Simulation summary

| Formula | Space group | System | Functional | Remark | Result | experiment |
|---|---|---|---|---|---|---|
| Sn$_3$AgK(110) surface | I4mm | - | r2SCAN+rVV10 | - | surface energy 0.6 J/m^2 | - |
| CaSn(BO3)2 | R-3 | - | r2SCAN+rVV10 | - | Wulff-averaged surface energy 1.13 J/m^2; Wulff area fraction of the main facet family 47 %; flatness of the equilibrium crystal habit 1.068; elongation of the Wulff shape 1; sphericity of the Wulff shape 0.91; E$_{form}$ (5 nm NP) -2.583 eV per atom | - |
| α-NaFeO2-type HfSrN$_2$(10$\bar{1}$4) surface | - | - | the study of adsorption in HSE06+D4 (starting from r2SCAN+rVV10's structures) | at this coverage | ΔE$_{ads}$ of H (HSE06-D4) -0.18 eV | - |
| Sn$_2$PtRb | Cmcm | - | r2SCAN+rVV10 | - | density 7.57 g/cm^3; energy relative to competing phases 33 meV atom⁻¹; cohesive energy per atom 3.94 eV per atom; DOS at the Fermi level 0.39 per eV per atom | - |
| Ac$_2$PbI$_2$ | R$\bar{3}$m | - | r2SCAN+rVV10 | - | mean atomic volume 44 Å^3/atom | - |
| Zn$_2$TeS | I$\bar{4}$2d | - | DD-r2SCANH with spin-orbit coupling | - | computed E$_{gap}$ 2.7 eV | ZnS0.5Te0.5 (alloy): band gap = 2.36 eV |
| Al$_2$CuLi$_2$(0001) surface | R$\bar{3}$m | - | r2SCAN meta-GGA | - | workfunction 2.4 eV | - |
| Cr$_2$SiO$_4$ | Fddd | - | r2SCANh | - | net magnetic moment μ 0.0 μB/atom | - |
| MnCo2In8 | Cmmm | - | r2SCAN meta-GGA | - | E$_{form}$ 0.0 eV per atom | - |
| Ni$_7$Li$_5$O$_{12}$(112) surface | P1 | - | r2SCAN meta-GGA | on (112), next to Ni and O | DFT-r2SCAN reaction barrier for H$_2$ dissociation starting from the free molecule and clean surface 0.62 eV; H$_2$ dissociation barrier relative to the adsorbed molecule at the r2SCAN level 0.73 eV; energy of the H$_2$ dissociation transition state with the r2SCAN functional 0.62 eV; final-state energy for H$_2$ dissociation onto adjacent sites (r2SCAN) -0.03 eV | - |
| FeMg$_{14}$CaO$_{16}$ | Pmmm | - | r2SCAN+U+rVV10 | - | mean atomic volume 10 Å^3/atom | - |
| Ga$_3$Ho | P6$_3$/mmc | - | r2SCAN+rVV10 | - | bulk modulus B$_0$ 82 GPa | - |
| ScLuN$_2$ | R$\bar{3}$m | - | r2SCAN meta-GGA | - | computed minimum direct band gap 1.03 eV | - |
| chalcopyrite AlAgTe$_2$ | - | - | r2SCAN with spin-orbit coupling | - | overall single-axis fraction of the VBM spin texture (r2SCAN) 50 %; r2SCAN spin splitting at the conduction band minimum 0.000 meV; coefficient of the k-linear term in the conduction-band-edge spin splitting calculated with r2SCAN 0.06 eV Å; Rashba contribution to the spin texture at the conduction band edge (r2SCAN) 0.00 %; r²SCAN single-axis weight of the spin polarisation at the bottom of the conduction band 50 %; overall uniaxial spin fraction at the conduction band minimum in r²SCAN 50 % | - |
| NiMg | Pm$\bar{3}$m | - | r2SCAN meta-GGA | - | mean atomic volume 14 Å^3/atom | - |
| Sn$_2$Te$_3$ | R$\bar{3}$m | - | rev-vdW-DF2 | - | net magnetic moment μ 0.0 μB/atom | - |
| HfCdRbF$_7$(010) surface | Cmcm | - | r2SCAN meta-GGA | - | ΔE$_{ads}$(NH$_3$) with the XC functional of this run -0.88 eV | - |
| cubic CdTe | - | - | derived from HSE06, and from the study of doping limits (r2SCAN, against HSE06's band edges) | - | energy difference between the n-type and p-type doping limits 2.16 eV | - |
| SnHgCuAgTe$_4$(101) surface | I$\bar{4}$ | - | the study of adsorption in HSE06 (starting from r2SCAN+rVV10's structures) | on one of two sides that nearly tie | S adsorption energy (HSE06) 0.20 eV; oxygen adsorption energy minus sulfur adsorption energy with the HSE06 hybrid functional 1.51 eV | - |
| Ga$_3$ZnTh$_2$ | Fmmm | wavelength: 633, thickness: 10 | r2SCAN meta-GGA | - | smallest eigenvalue of the plasma frequency tensor 2.94 eV; middle principal plasma frequency normalised by the highest 0.99; reflectivity R(λ = 633 nm) 55 %; localized surface plasmon resonance quality factor −ε$_1$/ε$_2$ at 633 nm 0.00; L* 78; CIELAB a* 3 | - |
| CrAgP$_2$Se$_6$ | C2/c | - | r2SCAN+rVV10 | the magnetic order is undecided | net magnetic moment μ 0.0 μB/atom | - |
| PbZn₂GeN₄(120) surface | #31 | - | r2SCAN meta-GGA | - | surface energy 1.3 J/m^2 | - |
| Sr2SmBiO6 | P21/c | - | HSE06 hybrid DFT | 4f levels left out | computed minimum direct band gap 4.11 eV; computed band gap in the presence of spin-orbit coupling 3.82 eV | - |
| stannite Cu2ZnGeSe4 | I-42m | - | r2SCAN+rVV10 | - | density 5.62 g/cm^3; energy relative to competing phases 9 meV atom⁻¹; cohesive energy per atom 3.52 eV per atom | density = 5.549 g/cm³ (stannite, 300 K, X-ray) |
| InV$_2$N(10$\bar{1}$3) surface | P6$_3$/mmc | - | DFT (PBEsol) | - | surface energy 1.7 J/m^2 | - |
| Mn$_2$Ta Laves phase | - | - | r2SCAN meta-GGA | - | E$_{form}$ -0.1 eV per atom | formation enthalpy = -43.51 kJ/mol (C14 Laves, MgZn2-type, high-temperature direct synthesis calorimetry) |
| Mo$_3$V | Fm$\bar{3}$m | - | r2SCAN meta-GGA | - | density 9.38 g/cm^3; energy relative to competing phases 3 meV atom⁻¹; cohesive energy per atom 5.49 eV per atom; DOS at the Fermi level 0.50 per eV per atom | - |
| BiN$_9$ | P$\bar{1}$ | - | r2SCAN+D4 | - | mean atomic volume 14 Å^3/atom | - |
| Mo$_3$Lu$_2$O$_{12}$ | Pbcn | Fe at the Lu position (Fe$_{\mathrm{Lu}}$) | r2SCAN, against HSE06's band edges | - | donor level below the CBM 4.37 eV; acceptor ionization energy ΔE$_A$ from the valence band edge 4.02 eV; distance of the deepest charge transition level from the closer band edge 1.46 eV | - |
| LiPH$_2$Se$_2$ | C2/m | - | r2SCAN+D4 | - | mean atomic volume 18 Å^3/atom | - |
| AgC$_3$O$_3$N$_2$H$_3$S | P2$_1$/c | - | r2SCAN+D4 | - | density 3.03 g/cm^3; energy relative to competing phases 281 meV atom⁻¹ | - |
| SnTiO$_3$ | I4/m | - | r2SCAN meta-GGA | - | net magnetic moment μ 0.0 μB/atom | - |